r2SCAN-L predicts that 1T-ZrS₂ (P3̄m1, No. 164) has a volume of 24 Å³/atom.
PBE0 gives MnPS3 (C2/m) a volume of 24 Å³/atom.
rev-vdW-DF2 predicts that Cu4O3 (I41/amd) has a volume of 12 Å³/atom. Experimentally, Cu4O3 (I41/amd) has a volume of 12.09 Å³/atom (diffraction).
DFT (PBEsol) predicts that melilite-type Sr₂CdGe₂OS₆ has a volume of 24 Å³/atom.